Computed values

Experiment gives RbYS2 (R-3m) a volume of 26.95 Å³/atom (302 K, diffraction). RbYS$_{2}$ in P$\bar{3}$m1 was studied in DFT-PBEsol, where its volume equals 26.7 Å³ per atom.

Ca$_{6}$PtAg in Amm2 was studied in rev-vdW-DF2, where its formation energy equals -0.39 eV per atom.